{"compound": "Mg4Se3Cl2", "space_group": "Fdd2", "method": "r2SCAN+rVV10", "formation energy [eV per atom]": -1.71}
{"compound": "Ca2Y3Ge3", "space_group": "P63/mcm", "method": "r2SCAN", "shear modulus of elasticity [GPa]": 47, "Young's modulus E [GPa]": 112}
{"compound": "Sc2Sn3Bi", "space_group": "I41/amd", "method": "r2SCAN", "magnetic moment [μ_B/atom]": 0.00}
{"compound": "ScMoGe", "space_group": "P-62m", "system": "non-spin-polarized", "method": "r2SCAN", "formation energy [eV per atom]": -0.43}
{"compound": "LiGaS2", "space_group": "P-4m2", "system": "face: (0 0 1)", "method": "r2SCAN+rVV10", "average surface energy of the equilibrium crystal shape [J m-2]": 0.70, "Wulff area fraction of the main facet family [%]": 74, "equilibrium morphology flatness": 1.24, "crystal elongation from the Wulff construction": 1, "ECS sphericity": 0.91, "E_f of a 5 nm nanoparticle [eV per atom]": -1.059}
{"compound": "CaY2Zr2C3", "space_group": "P63/mmc", "method": "r2SCAN", "magnetic moment [μ_B/atom]": 0.00}
{"compound": "YSiTe3", "space_group": "P-1", "method": "G0W0 with spin-orbit coupling", "calculated band gap Eg [eV]": 2.40}
{"compound": "CaSm2Gd5N8", "space_group": "I4/mmm", "method": "r2SCAN", "shear modulus of elasticity [GPa]": 97, "Young's modulus E [GPa]": 238}
{"compound": "L12 Pd3Au", "system": "interstitial boron atom", "method": "r2SCAN", "change in the cell's net magnetic moment due to a single boron interstitial [Bohr magnetons]": -3.19}
{"compound": "LuPd7", "space_group": "Fm-3m", "method": "r2SCAN", "formation energy [eV per atom]": -0.46}
{"compound": "scheelite-type ScVO4", "space_group": "I41/a", "system": "ion: H, by: interstitial, directions: 1", "method": "HSE06 (on a learned potential's structures, which DFT didn't relax again where its forces were small, with any size correction from that potential's own relaxations, and in HSE06's lattice)", "HSE06 migration barrier of interstitial H along the lowest-energy path [eV]": 0.49}
{"compound": "Li3TaO4", "space_group": "Pmn21", "method": "r2SCAN", "V/N [Å³/atom]": 11.2, "experiment": "Li3TaO4 (C2/c): volume = 9.43 Å³/atom (293 K, diffraction)"}